DFT results

At the r²SCAN level, CuPt5Co4 (P4/mmm) (+3% biaxial strain in the (001) plane) shows a net moment of 1.0 μB/atom.
According to LDA, AlCo2Mn (Fm-3m) has a net moment of 1.0 μB/atom. As measured, it has a saturation moment per atom of 1 μB.
According to GGA-PBEsol, Tl2MoNaF6 (Fm-3m) has a net moment of 0.3 μB/atom.
At the r2SCAN+rVV10 level, C6H6Cl6FeO9Ru2 (P-1) (at 1 GPa) shows a net moment of 0.1 μB/atom.
According to LDA, AlFe2Ti (P4/mmm) (-2.25% biaxial strain in the (100) plane) has a net moment of 0.0 μB/atom. In experiments on unstrained AlFe2Ti (phase not stated), the saturation moment per atom is 0.0275 μB (4.2 K).
At the r²SCAN level, NiPd3Mn2 (C2/m) (-1.6% uniaxial strain along [010]) shows a net moment of 1.6 μB/atom.
At the GGA-PBEsol level, Mn2Ga3 (P-3m1) (-3.6% biaxial strain in the (0001) plane, other dimensions held) shows a net moment of 0.6 μB/atom.
According to SCAN, β-MnB (+0.75% biaxial strain in the (010) plane) has a net moment of 1.1 μB/atom. Experiment gives unstrained MnB (Pnma) a saturation moment per atom of 0.9182 μB (powder, magnetometry).
According to PBEsol+SOC, PtNi (Amm2) has a net moment of 0.5 μB/atom. Measurements on Ni0.5Pt0.5 (alloy, Fm-3m) find a saturation moment per atom of 0.22 μB (average moment per atom).
According to rMS-RPBEl, CuSO4 (I-4) (remark: doubtful: it relaxed to a cell whose proportions differ from the given one's by over 8%) has a net moment of 0.2 μB/atom.
According to HSE, Mg3Co2Y (P6/mmm) has a net moment of 0.6 μB/atom.
At the TASK level, LaGdO3 (P2/c) shows a net moment of 1.4 μB/atom.